1. Be2KF5 (C2), uniaxial strain ε = +1% along [001]: r2SCANh calculated smallest direct gap 9.120 eV
2. PdS2O5 (C2/c): evGW0@r2SCAN calculated smallest direct gap 3.229 eV
3. Al2InLaO6 (R32): r2SCAN0 calculated smallest direct gap 4.727 eV
4. C3H9ClSn (P2_1/m), 1 GPa: DD-r2SCANH calculated smallest direct gap 8.028 eV
5. PtHfS4 (P-3m1): rev-vdW-DF2 calculated smallest direct gap 1.216 eV
6. Si2H4O2SSe (Pc): HSE06+D3 calculated smallest direct gap 4.474 eV, hole mass (harmonic mean over directions) 2.676 m_e
7. CaZnAsI (R-3m): rev-vdW-DF2 calculated smallest direct gap 0.542 eV
8. CsHgNO3Cl2 (P63/mmc), +1% biaxial strain in the (10-10) plane, other dimensions held: HSE12s calculated smallest direct gap 5.265 eV; vs experiment: unstrained CsHgNO3Cl2 (P63/mmc): band gap 3.1 eV
9. C9H4Cl3IO (P-1): rVV10 calculated smallest direct gap 3.267 eV
10. MoW2Se4Te2 (P3m1): LDA calculated smallest direct gap 1.105 eV
11. C11H17NSe3 (P1): HISS calculated smallest direct gap 4.136 eV
12. W2SO5 (P4mm), applied [001]–[110] shear of +2.4%: r2SCAN calculated smallest direct gap 0.935 eV